CsRbAg₂Cd₂Se₄ (space group P4̄m2, #115), 1 + 1 superlattice | HSE06 | calculated band gap: 1.6 eV
TiAg₃ (space group Pmmn, #59) | r²SCAN | volume: 17 Å³/atom
LaFeAl₃ (space group Pm3̄m, #221) | N12 | volume: 19 Å³/atom
LiSmTe₂ (space group R3̄m, #166) | PBEsol | net magnetic moment: 1.3 μB/atom
Hf2Ta2InGa (space group P2/c), 2 + 2 superlattice | PET-OMat-S (machine-learned potential) | shear modulus (Hill average): 65.30 GPa | Young's modulus (Hill average): 167.4 GPa | Poisson's ratio (Hill average): 0.282 | longitudinal speed of sound in a polycrystal: 4.099 km/s | transverse speed of sound in a polycrystal: 2.260 km/s | elastic Debye temperature: 278.3 K
CrWMn₂O₈ (space group Amm2, #38), 1 + 1 superlattice | r2SCAN0 | net magnetic moment: 0.8 μB/atom
MgZn₃Hg₂TeSSe₄ (space group Cm, #8), 2 + 2 superlattice | HSE06 | formation energy: -0.7 eV/atom
NiIrGe2 (space group Pmc21), 1 + 1 superlattice | optB86b-vdW | reflectance at 589 nm: 50.69 % | refractive index at 589 nm: 3.577 | extinction coefficient at 589 nm: 2.841 | refractive index at 193 nm: 1.589 | extinction coefficient at 193 nm: 2.569
PdCuTe₂Se₂ (space group P2, #3), 2 + 2 superlattice | r²SCAN | mean distance from Te to its 3 nearest neighbours: 2.712 Å | mean distance from Se to its 3 nearest neighbours: 2.543 Å
A15 Mo3Pt (space group Pm-3n) | v2-sregTM | calculated band gap: 0.0 eV; vs lab value: band gap = 0 eV (A15, a metal, no gap)
Hf3Zr3GeBi2 (space group P3), 2 + 2 superlattice | PBEsol | density of states within about 0.4 eV of the Fermi level: 0.716 states/eV per atom
TaTiNbMo₃ (space group P2/m, #10), 1 + 1 superlattice | v2-sregTM | density of states within about 0.4 eV of the Fermi level: 0.981 states/eV per atom
MgHf2C (space group R-3m) | r2SCAN+SOC | density of states within about 0.4 eV of the Fermi level: 0.422 states/eV per atom
Y2CrFeIn (space group Pmmm), 1 + 1 superlattice | OFR2 | density of states within about 0.4 eV of the Fermi level: 0.960 states/eV per atom
CaZnOS (space group P6₃mc, #186) | PBEsol | volume: 17 Å³/atom
YZn₂Ga₂ (space group P4/nmm, #129) | SCAN | density of states within about 0.4 eV of the Fermi level: 0.241 states/eV per atom
ZnCoPd6 (space group P-3m1), 2 + 2 superlattice | SevenNet-l3i5 (machine-learned potential) | volume: 15 Å³/atom
NbCoSi (space group F-43m) | HSE06 | bulk modulus: 217 GPa
alpha-cristobalite GeO2 (space group P41212) | PBEsol | volume: 15 Å³/atom; vs lab value: GeO2 (P42/mnm): volume = 9.22 Å³/atom (diffraction)
CrTi₂HfC₄ (space group Cm, #8) | WC | density of states within about 0.4 eV of the Fermi level: 0.393 states/eV per atom | spin polarisation near the Fermi level: 34.17 % | largest spin moment on one atom: 1.183 μB
AgNiIn₂ (space group P6̄m2, #187) | SOGGA | volume: 18 Å³/atom
CdSSe₂ (space group C2/m, #12) | HSE06 (remark: doubtful: it includes the strain energy of another functional's geometry) | formation energy: 0.0 eV/atom
ZrCuGa (space group P6₃/mmc, #194) | MACE-MPA-0 (machine-learned potential) | formation energy: -0.5 eV/atom
Ru₂BC (space group P6̄m2, #187), 1 + 1 superlattice | TPSS | density of states within about 0.4 eV of the Fermi level: 0.358 states/eV per atom
Ir2PtNi (space group I-4m2) | PBEsol | calculated band gap: 0.0 eV
HfTiFe4Al2 (space group P4/nmm), 2 + 2 superlattice | r²SCAN (remark: doubtful: it includes the strain energy of another functional's geometry) | formation energy: -0.2 eV/atom
Ti₂Ru₃Bi₂ (space group R3m, #160) | LDA (remark: doubtful: it includes the strain energy of another functional's geometry) | formation energy: -0.2 eV/atom
K2AlInSb2 (space group Cm), 1 + 1 superlattice | PET-OMAD-S (machine-learned potential) | bulk modulus: 22 GPa
KRbEu₂O₄ (space group P2/m, #10), 1 + 1 superlattice | MACE-MPA-0 (machine-learned potential) | volume: 18 Å³/atom
ZrTaV4 (space group Pmma), 2 + 2 superlattice | HSE06 (remark: doubtful: this method may have relaxed the cell to another structure than the given one) | bulk modulus: 176 GPa
Zr₆CdIn (space group F4₁32, #210), 2 + 2 superlattice | r²SCAN (remark: doubtful: the average over energy may be far from the value at the Fermi level itself, and can even change the other way) | density of states within about 0.4 eV of the Fermi level: 0.911 states/eV per atom
Mg4NiPdAl2 (space group P-6m2), 1 + 1 superlattice | EAM (force field) | shear modulus (Hill average): 16.45 GPa | Young's modulus (Hill average): 45.46 GPa | highest zone-centre vibration of the computed cell: 312.5 cm⁻¹ | Poisson's ratio (Hill average): 0.382 | longitudinal speed of sound in a polycrystal: 5.057 km/s | transverse speed of sound in a polycrystal: 2.213 km/s